{"formula": "X2-yttrium orthosilicate", "case": "temperature: 300, grain: 1", "experiment": "thermal conductivity = 4.4 W/(m K) (monoclinic C, single crystal)", "xc": "hybrid DFT (HSE06)", "lattice thermal conductivity along the c axis at 300 K (BTE, HSE06) [W/m·K]": 3.64}
{"formula": "SrGeTeO6", "sg": "P312", "case": "temperature: 300", "xc": "hybrid DFT (HSE06)", "lattice thermal conductivity along the c axis at 300 K (BTE, HSE06) [W/m·K]": 5.53}
{"formula": "wolframite indium tantalate", "case": "temperature: 300", "xc": "hybrid DFT (HSE06)", "lattice thermal conductivity along the c axis at 300 K (BTE, HSE06) [W/m·K]": 15.33}
{"formula": "Cu3PSe4", "sg": "I-42m", "case": "temperature: 300", "xc": "hybrid DFT (HSE06)", "lattice thermal conductivity along the c axis at 300 K (BTE, HSE06) [W/m·K]": 2.56}
{"formula": "Sr2CuGaO3S", "sg": "P4/nmm", "case": "temperature: 300", "xc": "hybrid DFT (HSE06)", "lattice thermal conductivity along the c axis at 300 K (BTE, HSE06) [W/m·K]": 1.69}
{"formula": "ZrGeTe4", "sg": "Cmc21", "case": "temperature: 300", "xc": "HSE06+D3", "lattice thermal conductivity along the c axis at 300 K (BTE, HSE06) [W/m·K]": 3.17}
{"formula": "indium gallium phosphide In3GaP4", "sg": "P-43m", "case": "temperature: 300", "xc": "hybrid DFT (HSE06)", "lattice thermal conductivity along the c axis at 300 K (BTE, HSE06) [W/m·K]": 54.56}
{"formula": "wurtzite-derived Mg2SbN3", "case": "temperature: 300", "xc": "hybrid DFT (HSE06)", "lattice thermal conductivity along the c axis at 300 K (BTE, HSE06) [W/m·K]": 48.16}
{"formula": "magnesium indium sulfide Mg2In2S5", "sg": "P-3m1", "case": "temperature: 300", "xc": "HSE06+D3", "lattice thermal conductivity along the c axis at 300 K (BTE, HSE06) [W/m·K]": 1.84}
{"formula": "Ag2ZnSiO4", "sg": "Pc", "case": "temperature: 300", "xc": "hybrid DFT (HSE06)", "lattice thermal conductivity along the c axis at 300 K (BTE, HSE06) [W/m·K]": 1.04}
{"formula": "Cu2CdSiTe2Se2", "sg": "Fmm2", "case": "temperature: 300", "xc": "hybrid DFT (HSE06)", "lattice thermal conductivity along the c axis at 300 K (BTE, HSE06) [W/m·K]": 2.63}
{"formula": "farringtonite magnesium phosphate", "case": "temperature: 300", "xc": "hybrid DFT (HSE06)", "lattice thermal conductivity along the c axis at 300 K (BTE, HSE06) [W/m·K]": 7.54}
{"formula": "gallium aluminum nitride GaAlN2", "sg": "P3m1", "case": "temperature: 300", "xc": "hybrid DFT (HSE06)", "lattice thermal conductivity along the c axis at 300 K (BTE, HSE06) [W/m·K]": 138.58}
{"formula": "ZnAlSbTe", "sg": "Pca21", "case": "temperature: 300", "xc": "hybrid DFT (HSE06)", "lattice thermal conductivity along the c axis at 300 K (BTE, HSE06) [W/m·K]": 12.54}
{"formula": "MgZn4Te5", "sg": "I-4", "case": "temperature: 300", "xc": "hybrid DFT (HSE06)", "lattice thermal conductivity along the c axis at 300 K (BTE, HSE06) [W/m·K]": 14.28}
{"formula": "Sr6YGa(BO3)6", "sg": "R-3", "case": "temperature: 300", "xc": "hybrid DFT (HSE06)", "lattice thermal conductivity along the c axis at 300 K (BTE, HSE06) [W/m·K]": 1.87}
{"formula": "chalcopyrite silver gallium sulfide", "sg": "I-42d", "case": "temperature: 300", "experiment": "thermal conductivity = 1.4 W/(m K) (along c, 293 K)", "xc": "hybrid DFT (HSE06)", "lattice thermal conductivity along the c axis at 300 K (BTE, HSE06) [W/m·K]": 1.41}
{"formula": "cadmium indium aluminum oxide Cd3InAlO6", "sg": "R3m", "case": "temperature: 300", "xc": "hybrid DFT (HSE06)", "lattice thermal conductivity along the c axis at 300 K (BTE, HSE06) [W/m·K]": 3.34}
{"formula": "Ga2SnTe", "sg": "I-42d", "case": "temperature: 300", "xc": "hybrid DFT (HSE06)", "lattice thermal conductivity along the c axis at 300 K (BTE, HSE06) [W/m·K]": 7.67}
{"formula": "Bi2GeTe4", "sg": "R-3m", "case": "temperature: 300", "experiment": "thermal conductivity = 0.45 W/(m K) (295 K, less the electrons' part, lattice part quoted from Chen et al.)", "xc": "HSE06+D3", "lattice thermal conductivity along the c axis at 300 K (BTE, HSE06) [W/m·K]": 0.88}
{"formula": "Sr2ZrO4", "sg": "P42/ncm", "case": "temperature: 300", "xc": "hybrid DFT (HSE06)", "lattice thermal conductivity along the c axis at 300 K (BTE, HSE06) [W/m·K]": 1.15}
{"formula": "erbium bismuth oxide ErBiO3", "sg": "R3c", "case": "temperature: 300", "xc": "hybrid DFT (HSE06)", "lattice thermal conductivity along the c axis at 300 K (BTE, HSE06) [W/m·K]": 4.40}
{"formula": "calcium azide (Ca(N3)2)", "sg": "Fddd", "case": "temperature: 300", "xc": "hybrid DFT (HSE06)", "lattice thermal conductivity along the c axis at 300 K (BTE, HSE06) [W/m·K]": 1.46}
{"formula": "β-magnesium arsenide", "sg": "P-3m1", "case": "temperature: 300", "xc": "hybrid DFT (HSE06)", "lattice thermal conductivity along the c axis at 300 K (BTE, HSE06) [W/m·K]": 2.10}